{"compound": "ZrHfCSe", "space_group": "P63mc", "method": "r2SCAN+SOC", "electronic DOS in a window of about ±0.2 eV centered on the Fermi energy [states/eV per atom]": 0.182}
{"compound": "ZnTiLaGe2", "space_group": "I-4m2", "method": "PET-OMat-S (machine-learned potential)", "Voigt–Reuss–Hill shear modulus [GPa]": 42.15, "VRH-averaged elastic modulus E [GPa]": 107.6, "elastic stiffness c11 [GPa]": 127.5, "elastic stiffness c12 [GPa]": 63.79, "elastic stiffness c13 [GPa]": 57.16, "elastic stiffness c33 [GPa]": 113.6}
{"compound": "ordered Ga0.4Al0.6P0.6As0.4", "space_group": "Imm2", "method": "r²SCAN", "a [Å]": 3.924, "cell length b [Å]": 19.62, "lattice parameter c [Å]": 5.548, "mass per unit volume [g/cm^3]": 3.603, "mean nearest-neighbour (NN) spacing [Å]": 2.383}
{"compound": "wurtzite ZnO", "system": "-1% biaxial strain in the (10-10) plane", "method": "GGA-PBEsol", "ΔE vs. the undeformed cell [meV/atom]": 1.342, "⟨σ∥⟩ (tension positive) [GPa]": -1.814}
{"compound": "Sn2CdPbTe2Se2", "space_group": "Pmmm", "method": "PET-MAD-S 1.6 (machine-learned potential)", "highest Gamma-point phonon wavenumber of the calculated cell [cm⁻¹]": 136.1}
{"compound": "Al3PtHf2", "space_group": "Cmmm", "method": "r²SCAN", "E_f [eV atom⁻¹]": -0.67}
{"compound": "Ga2S3", "space_group": "R-3c", "method": "rSCAN", "calculated energy gap [eV]": 1.01, "experiment": "Ga2S3 (monoclinic, Cc): band gap 3.05 eV (single crystal, 300 K, thermoreflectance)"}
{"compound": "Hf2ZrTa3Cr6", "space_group": "Cmmm", "method": "GGA-PBEsol", "vL (polycrystal) [km/s]": 4.602, "S-wave velocity of the polycrystalline material [km/s]": 2.231, "Debye temperature (elastic) [K]": 301.1}
{"compound": "Bi4O7", "space_group": "P-1", "system": "+2% biaxial strain in the (001) plane", "method": "GGA-PBEsol", "calculated Eg^dir [eV]": 1.257, "experiment": "unstrained Bi4O7 (P-1): band gap 1.82 eV (powder, UV-vis diffuse reflectance)"}
{"compound": "ZnIrTiMg", "space_group": "F-43m", "method": "HSE", "remark": "without LO-TO splitting", "maximum zone-center phonon frequency (no LO-TO splitting) [cm⁻¹]": 317}
{"compound": "tetradymite-type Bi2Te2Se", "space_group": "R-3m", "method": "LDA", "remark": "without LO-TO splitting", "maximum zone-center phonon frequency (no LO-TO splitting) [cm⁻¹]": 151, "experiment": "highest zone-centre phonon 155 cm⁻¹ (at 10 K, by Raman scattering, on a single crystal)"}
{"compound": "Ni6VTi", "space_group": "Cmmm", "method": "r²SCAN", "E_f [eV atom⁻¹]": -0.32}
{"compound": "GaAuNi2", "space_group": "Fm-3m", "method": "BEEF-vdW", "electronic DOS in a window of about ±0.2 eV centered on the Fermi energy [states/eV per atom]": 0.610, "average Fermi velocity [10⁵ m/s]": 5.237}
{"compound": "Ta2Nb3V", "space_group": "R-3m", "method": "mBEEF", "E_f [eV atom⁻¹]": 0.11}
{"compound": "SiBr3", "space_group": "R-3", "system": "at 2 GPa", "method": "GW (G0W0 from HSE06)", "calculated Eg^dir [eV]": 6.835}
{"compound": "Ga4Ag2Ca", "space_group": "I4/mmm", "method": "HSE", "remark": "without LO-TO splitting", "maximum zone-center phonon frequency (no LO-TO splitting) [cm⁻¹]": 221}